How well do first-principles methods describe C20H24N4O10 (P-1)?

Volume: calculated: HSE06+D3 9.266 Å³/atom; PET-MAD-S 1.6+D3(BJ) (machine-learned potential) 9.188 Å³/atom | experiment: 9.40 Å³/atom (90 K, diffraction)